Calculated properties

revPBE run on FeCl3, 2D slab (remark: not the ground state) finished: net magnetization = 1.25 μ_B/atom
PBE+U run on Mn3Sc2LuO9 [P63cm, hexagonal] finished: net magnetization = 0.00 μ_B/atom
GGA-PBE run on CrCsP2Se7 [C2, monoclinic], uniaxial [100] strain of -0.5% finished: net magnetization = 0.27 μ_B/atom
PBE+U run on Hg2MnNaF7 [Imma, orthorhombic] finished: net magnetization = 0.00 μ_B/atom
GGA-PBEsol run on WVSe4, 2D slab, +1% equibiaxial in-plane strain (remark: doubtful: the run may have ended in a false, metastable or unconverged electronic or spin state) finished: net magnetization = 0.06 μ_B/atom
GGA-PBE run on YGdO3 [P3m1, trigonal], lattice fixed to that of LaYO3 finished: net magnetization = 1.40 μ_B/atom
GGA-PBE run on NiLa2S4 [I4/mmm, tetragonal], uniaxial [001] strain of -3% finished: net magnetization = 0.15 μ_B/atom
GGA-PBE run on Ga2NiO4 [R3m, rhombohedral], uniaxially strained by +2.25% along [0001], zero transverse strain finished: net magnetization = 0.00 μ_B/atom
GGA-PBEsol run on L10 PdFe, under 10 GPa pressure finished: net magnetization = 1.61 μ_B/atom; vs observed: Fe0.5Pd0.5 (alloy, Fm-3m) at ambient pressure: saturation moment per atom 1.604 μB
GGA-PBEsol run on FeRhGe [P-62m] finished: net magnetization = 0.96 μ_B/atom
PBE0 run on Ni2GeO4 [Fd-3m, cubic], (001)-layered antiferromagnetic order finished: net magnetization = 0.00 μ_B/atom
rVV10 run on VCl2 [C2/m, monoclinic] finished: net magnetization = 0.00 μ_B/atom